First-principles data

[SOGGA11] Sc8CuRuRh2 (space group I4/mmm): volume = 21.2 Å³/atom
[GGA-PBEsol] Cs2SiP2 (space group Ibam): volume = 32.0 Å³/atom; vs measured: volume 32.66 Å³/atom (diffraction)
[PBEsol+D3(BJ)] CsCdP (space group P-6m2): volume = 29.9 Å³/atom
[r²SCAN] Cs3LiMoWO8 (space group P3m1): volume = 20.6 Å³/atom